Simulation summary

According to DFT (r2SCAN), w-BN (space group P6_3mc, no. 186) (remark: without LO-TO splitting) has a highest phonon wavenumber at q = 0 (without LO–TO splitting) of 1145 cm⁻¹. In experiments on BN (hexagonal, AA' stacking, P63/mmc), the highest zone-centre phonon is 1366 cm⁻¹ (Raman spectroscopy). According to SCAN, Al3P2As (space group P3m1, no. 156) has a hole conductivity effective mass (directional harmonic mean) of 0.335 mₑ. At the r²SCAN+D3(BJ) level, trigonal Te (space group P3121) (remark: doubtful: the gap is so narrow that the bands may be inverted) shows a hole conductivity effective mass (directional harmonic mean) of 0.120 mₑ. When Te (P3121) is measured, the hole mass is 0.19 m_e. According to PET-OMat-S (machine-learned potential), In4SeS3 (space group Pm, no. 6) (remark: doubtful: it relaxed to a cell whose proportions differ from the given one's by over 8%) has a VRH shear modulus G of 14.04 GPa, a VRH-averaged elastic modulus E of 33.84 GPa, a ν_H of 0.205, a longitudinal wave speed c_L in a polycrystal of 2.797 km s⁻¹, a transverse sound velocity v_t of the polycrystalline aggregate of 1.704 km s⁻¹ and a Debye characteristic temperature from elastic data of 186.3 K. According to PET-OMat-S (machine-learned potential), rock-salt TiN (space group Fm-3m) (-1.5% biaxial strain in the (110) plane) has an average volume per atom of 9 Å³/atom. In experiments on unstrained TiN (Fm-3m), the volume is 9.49 Å³/atom (diffraction). At the MS2 level, MgMnSeTe (space group Pmm2, no. 25) shows a magnetic moment of 0.0 μB per atom. At the WC+SOC level, TaNbMo (space group P3m1, no. 156) shows a density of states N(E) averaged over approximately E_F ± 0.2 eV of 0.955 states/eV per atom and a ⟨v_F⟩ of 4.730 10⁵ m/s. According to MACE-MPA-0 (machine-learned potential), ZnP4 (space group P4_12_12, no. 92) (under uniaxial strain of +2.4% in the [100] direction, other dimensions fixed) has an elastic strain energy of 0.177 meV atom⁻¹ and a uniaxial stress σ (positive in tension) of 1.611 GPa.